DFT results

Ge2Sc2Te5 [P-3m1], P-3m1 order with 29% unlike pairs | rev-vdW-DF2 | volume: 29 Å³/atom
TiTa2NbRu4 [Cmmm], at 16 GPa | PET-OMAD-S (machine-learned potential) | volume: 14 Å³/atom
orthorhombic zirconium orthosilicate [Cmmm] | revTPSS | volume: 10 Å³/atom; vs measured: ZrSiO4 (I41/amd): volume 10.91 Å³/atom (diffraction)
cubic germanium monotelluride [Fm-3m] | GGA-PBEsol | volume: 26 Å³/atom; vs measured: volume 27.27 Å³/atom (diffraction)
Pb2WO5 [Pnma] | GGA-PBEsol | volume: 14 Å³/atom
rhombohedral ordered CoGe0.25Si0.75 [R3], -1% biaxial strain in the (10-10) plane | GFN1-xTB (tight binding) | volume: 11 Å³/atom
trigonal vanadium dibromide [P-3m1] | PET-OMat-S+D3(BJ) (machine-learned potential) (remark: not the ground state) | volume: 25 Å³/atom
hexagonal molybdenum monophosphide [P-6m2] | GGA-PBE | volume: 15 Å³/atom; vs measured: volume 14.35 Å³/atom (diffraction)
FeCoNi2 [Pmm2], -2% biaxial strain in the (001) plane | PET-OMat-S (machine-learned potential) | volume: 11 Å³/atom
rhombohedral VHfCN [R3m] | r²SCAN | volume: 10 Å³/atom
trigonal ordered Ta0.5Nb0.5N [P3m1] | PET-OMat-S (machine-learned potential) | volume: 13 Å³/atom
W2MoSi6 [C222], +0.8% biaxial strain in the (001) plane | GGA-PBE | volume: 14 Å³/atom
SrCdZnAs2 [P3m1] | GGA-PBEsol | volume: 23 Å³/atom
trigonal Ti3Nb3Al2C4 [P-3m1], -3% biaxial strain in the (10-10) plane | SevenNet-l3i5 (machine-learned potential) | volume: 13 Å³/atom
monoclinic ordered Ga0.5Al0.5BN2 [Cm], -1.2% biaxial strain in the (001) plane | PET-OMAD-S+D3(BJ) (machine-learned potential) | volume: 8 Å³/atom
monoclinic YGa2AlN4 [Pm], -0.8% biaxial strain in the (001) plane | GGA-PBEsol | volume: 12 Å³/atom